DFT results

At the DFT (PBEsol) level, rutile germanium dioxide (P42/mnm) shows an atomic volume of 9.4 Å³ per atom. When GeO2 (P42/mnm) is measured, the volume is 9.23 Å³/atom (diffraction).
At the r2SCAN+rVV10 level, Eu1 Ge1 K1 S4 (P21) shows an atomic volume of 25.6 Å³ per atom. In the lab, it shows a volume of 25.33 Å³/atom (167 K, diffraction).
According to PBE+D3, H4 Mg10 O18 Si3 (Pnn2) has an atomic volume of 8.9 Å³ per atom. In experiments on it, the volume is 8.94 Å³/atom (diffraction).
At the revTPSS level, mcconnellite (cuprous chromite) shows an atomic volume of 10.7 Å³ per atom. When CuCrO2 (R-3m) is measured, the volume is 10.91 Å³/atom (diffraction).
At the MACE-MPA-0 (a learned potential that was trained on PBE), at its own relaxed structure and not DFT's level, Ho1 Pt3 (Pm-3m) shows an atomic volume of 17.6 Å³ per atom. In the lab, it shows a volume of 16.71 Å³/atom (diffraction).
According to revPBE, orthorhombic OsB2 (Pmmn) has an atomic volume of 9.3 Å³ per atom. In the lab, it shows a volume of 9.14 Å³/atom (diffraction).
According to DFT (PBEsol), L21 Ni2HfGa has an atomic volume of 13.5 Å³ per atom. In the lab, Ni2HfGa (Fm-3m) shows a volume of 13.81 Å³/atom (diffraction).
According to AM05, Ca1 O11 Ta4 (P6322) has an atomic volume of 12.8 Å³ per atom. When it is measured, the volume is 12.81 Å³/atom (diffraction).
At the AM05 level, åkermanite (dicalcium magnesium disilicate) shows an atomic volume of 12.8 Å³ per atom. Experiment gives Ca2MgSi2O7 (P-421m) a volume of 12.93 Å³/atom (diffraction).
At the RPBE level, B2 YRh (Pm-3m) shows an atomic volume of 20.8 Å³ per atom. Experimentally, it has a volume of 19.77 Å³/atom (diffraction).
At the DFT (PBE) level, Au2 Tm1 (I4/mmm) shows an atomic volume of 20.5 Å³ per atom. When Au2 Tm1 (I4/mmm) is measured, the volume is 19.69 Å³/atom (diffraction).
According to MS2, Nd3Ga3Ge2O10S3 (P-62c) has an atomic volume of 15.3 Å³ per atom.
At the PBE0 level, pretulite (scandium phosphate) shows an atomic volume of 10.5 Å³ per atom. Experiment gives ScPO4 (I41/amd) a volume of 10.50 Å³/atom (diffraction).
According to BEEF-vdW, CsHoZnTe3 (Cmcm) has an atomic volume of 38.1 Å³ per atom. Experiment gives it a volume of 35.31 Å³/atom (153 K, diffraction).
According to vdW-DF2, Na2ZnGe2S6 (Cc) has an atomic volume of 25.2 Å³ per atom. Experiment gives Na2ZnGe2S6 (Cc) a volume of 22.68 Å³/atom (293 K, diffraction).
At the MACE-MPA-0 (a learned potential that was trained on PBE), at its own relaxed structure and not DFT's level, α-zirconium monosilicide (Pnma) shows an atomic volume of 17.6 Å³ per atom. Experimentally, ZrSi (Pnma) has a volume of 17.41 Å³/atom (diffraction).
According to revPBE+D3, K3Mo10O30 (C2/m) has an atomic volume of 14.4 Å³ per atom. Measurements on K3Mo10O30 (C2/m) find a volume of 14.08 Å³/atom (diffraction).
At the B3LYP level, wurtz-stannite Li2CdGeS4 shows an atomic volume of 22.2 Å³ per atom. When it is measured, the volume is 21.10 Å³/atom (296 K, diffraction).
At the r2SCAN meta-GGA level, GdScS3 (Pnma) shows an atomic volume of 21.6 Å³ per atom. Experiment gives GdScS3 (Pnma) a volume of 21.24 Å³/atom (diffraction).
According to RPBE, green phase BaSm2CuO5 has an atomic volume of 15.3 Å³ per atom. Experiment gives it a volume of 14.42 Å³/atom (diffraction).
According to revTPSS, C15 YFe2 has an atomic volume of 15.5 Å³ per atom.
According to PET-OMATPES (a learned potential that was trained on r2SCAN), at its own relaxed structure and not DFT's, HgSO4 (Pmn21) has an atomic volume of 12.8 Å³ per atom. When it is measured, the volume is 12.59 Å³/atom (diffraction).
At the r2SCAN, at 300 K with vibrations level, cattierite (cobalt disulfide) shows an atomic volume of 14.2 Å³ per atom. Experiment gives it a volume of 14.16 Å³/atom (295 K, diffraction).
According to B3LYP, pentaniobium trisilicide (I4/mcm) has an atomic volume of 16.4 Å³ per atom. Experimentally, it has a volume of 16.03 Å³/atom (diffraction).